Simulation summary

Calculations on Ti4NiAl [I422, tetragonal] with MACE-MPA-0 (machine-learned potential) (remark: without LO-TO splitting) yield a top zone-centre optical mode of 379 1/cm. Calculations on Ag4Au2TaNbSe8 [P-4m2, tetragonal] with PBEsol yield a mean high-frequency relative permittivity of 6.693 and a directionally averaged long-wavelength refractive index of 2.587. With HSE06, we obtain for Nb6CuAg3 [Amm2, orthorhombic] a calculated energy band gap of 0.00 eV. With HSE06, we obtain for Mg2Er [I41/amd] a calculated energy band gap of 0.00 eV. With MACE-MPA-0 (machine-learned potential), we obtain for Ti2VMoN2 [Imm2, orthorhombic] (-3% [001] uniaxial strain, lateral dimensions fixed) a lowest zone-centre optic mode frequency (negative when imaginary) of 158.9 1/cm. With rev-vdW-DF2, we obtain for YGaSe3 [R3m, rhombohedral] (remark: without LO-TO splitting) a top zone-centre optical mode of 277 1/cm. With r²SCAN, we obtain for MgPb4S5 [Immm, orthorhombic] an effective mass of electrons of 0.24 m0. With HSEsol, we obtain for Ca3PBr3 [Pm-3m, cubic] (uniaxially strained by -1% along [001]) a calculated Eg^dir of 2.458 eV. Calculations on CdSnO3 [P21/m, monoclinic] with WC (remark: without LO-TO splitting) yield a top zone-centre optical mode of 646 1/cm. With r²SCAN, we obtain for NiWF6 [R-3] a net magnetic moment μ of 0.00 Bohr magnetons per atom. Calculations on Al4AsBi3 [Pmm2, orthorhombic] with LDA yield a calculated energy band gap of 0.00 eV. With PBEsol, we obtain for ZrZnSb2 [Amm2, orthorhombic] (lattice parameters set to ZrAlSb2 values) (remark: doubtful) an average vF of 4.972 10⁵ m/s. With HSE06, we obtain for InAl5AsSb5 [P3m1, trigonal] ((11-20) in-plane biaxial strain of +1.5%) (remark: without LO-TO splitting) a top zone-centre optical mode of 352 1/cm. With MS2, we obtain for CaCP2 [R-3m] a formation energy per atom of -0.03 eV/atom. Calculations on Ga3SbN2 [Cmc21] with r²SCAN yield a largest normal-mode wavenumber at the simulation cell's Brillouin-zone center of 580.9 1/cm and an alloy formation enthalpy from the P63mc parent compounds GaN and GaSb of 327.1 meV per atom. Calculations on Na2SrGeCl6 [R3, rhombohedral] with r²SCAN (remark: doubtful) yield an effective mass of electrons of 1.89 m0. Calculations on α-PbBiVO5 (uniaxially strained by -0.5% along [001]) with r²SCAN yield a unit-cell edge length b of 7.124 Å, a lattice parameter c of 7.146 Å, a crystal density of 7.023 g/cm3, an average nearest-neighbor distance ⟨dNN⟩ of 1.897 Å, a shortest O–neighbor distance in the first coordination shell of 1.691 Å and a longest O–neighbour distance in the first coordination sphere of 2.249 Å. When PbBiVO5 (P-1) is measured, a = 5.609, b = 7.111, c = 7.298 Å (298 K, X-ray and neutron diffraction, on the paper's own axes). With TM, we obtain for LiMgPtSb [F-43m, cubic] an electronic DOS in a window of about ±0.2 eV centered on the Fermi energy of 0.112 states/eV per atom. With vdW-DF2, we obtain for LuAgSe2 [P2/m, monoclinic] an effective mass of electrons of 0.19 m0. Calculations on Sr2Mn2OTe2F2 [I4/mmm, tetragonal] (uniaxially strained by -1.5% along [110]) with CHGNet 0.3.0 (machine-learned potential) yield a strain energy of 0.804 meV per atom and a uniaxial stress (+ tensile, − compressive) of -0.797 GPa. With r²SCAN, we obtain for luzonite Cu3AsS4 (+3% [100] uniaxial strain, lateral dimensions fixed) an average nearest-neighbor distance ⟨dNN⟩ of 2.289 Å, a shortest Cu–neighbor distance in the first coordination shell of 2.291 Å and a longest Cu–neighbour distance in the first coordination sphere of 2.326 Å. With PBEsol, we obtain for fluorite-type PtAl2 [Fm-3m, cubic] a volume per atom of 17.1 Å^3/atom. In the lab, it shows a volume of 17.20 Å³/atom (diffraction). With r²SCAN, we obtain for Sr4SbBiO [I4mm, tetragonal] (remark: doubtful: two programs disagree under PBEsol) a total (electronic + ionic) dielectric constant of 17.7. Calculations on SrPbHf2S2O4 [Cm, monoclinic] with HSE06 yield a calculated energy band gap of 2.98 eV. Calculations on ordered Sn0.5Si0.5O2 [Cmmm, orthorhombic] with DD-RSH-CAM yield a calculated Eg^dir of 5.578 eV. With HSE06, we obtain for TaGeSi [C2/m, monoclinic] (remark: doubtful: it includes the strain energy of another functional's geometry) a formation energy per atom of -0.32 eV/atom. With GFN1-xTB (tight binding), we obtain for 2H-WSe2 ([11-20]–[1-100] shear strain: +1.2%) a lowest zone-centre optic mode frequency (negative when imaginary) of 22.82 1/cm. Calculations on Mg2AuRh [P4/mmm] with optB88-vdW yield a volume per atom of 16.4 Å^3/atom. With LDA, we obtain for NaIn2I3 [Immm, orthorhombic] a calculated Eg^dir of 1.851 eV. With r²SCAN, we obtain for In5GaSb6 [P3m1, trigonal] a formation energy per atom of -0.21 eV/atom. Calculations on BaSrW2O8 [I-4, tetragonal] with optPBE-vdW (remark: doubtful) yield an effective mass of electrons of 2.18 m0. With PBEsol+DMFT, we obtain for hexagonal CrSi2 (uniaxially strained by -3.6% along [0001]) a largest lasting magnetic moment of any d shell in the paramagnetic regime of 0.028 μB and a maximum instantaneous local moment of a d shell of 1.796 μB.